Simulation summary

CoCu3Mg5O9 in P-1 / HSE06 / cell volume per atom: 9.6 Å³/atom
CuNiO4V in P4122 / r2SCAN+U / ΔHf: -1.65 eV atom⁻¹
LiOs4Ta3 in I4/mmm, species: O2 / r²SCAN / energy release (−ΔE) on reactive uptake of O2: 9.18 eV per molecule / relative mass taken up as O2 in the first step: 1.4 %
Pa2GeO6 in P21/m / r2SCAN+rVV10 / B0: 131 GPa
AlAsSe3 in C2/m / r2SCAN+D4 / net magnetic moment μ: 0.00 μ_B/atom
S3ScSi in C2/m, neutral Sc vacancy, scandium chemical potential at its upper limit / r²SCAN / defect formation energy: 7.49 eV
O20P4PbPr6 in P-1 / HSE06 (remark: without LO-TO splitting) / top zone-centre optical mode: 1123 cm⁻¹
AgAlGeS4 in I-4, (100) facet, slab: large / the study of adsorption in HSE06 (starting from r2SCAN's structures) / E_ads of CO (HSE06): -0.56 eV
Hf2MnN5Sc2 in C2/m, neutral N vacancy, nitrogen chemical potential at its upper limit / r²SCAN / defect formation energy: 3.49 eV
TlSr2InV2O10 in P-1 / r²SCAN / cell volume per atom: 14.6 Å³/atom
FeSi-type OsSi, compare: mixture / RPBE / GGA-RPBE atomic volume: 13.90 Å³/atom / RPBE formation energy: -0.331 eV atom⁻¹; vs lab value: volume = 13.22 Å³/atom (diffraction), formation enthalpy = -65.2 kJ/mol (298 K)
Ba5HfIn3O18Ta3 in P21/m / r²SCAN / B0: 163 GPa
CIn2V2 in P-3m1 / r²SCAN / ΔHf: -0.24 eV atom⁻¹
Co3Ir in R-3m / r²SCAN / cell volume per atom: 11.9 Å³/atom
SbTe2Zn3 in Cmc21 / r²SCAN / net magnetic moment μ: 0.00 μ_B/atom
CsGa2In3O8 in R-3m / r²SCAN / density: 6.80 g/cm^3 / cohesive energy: 4.44 eV atom⁻¹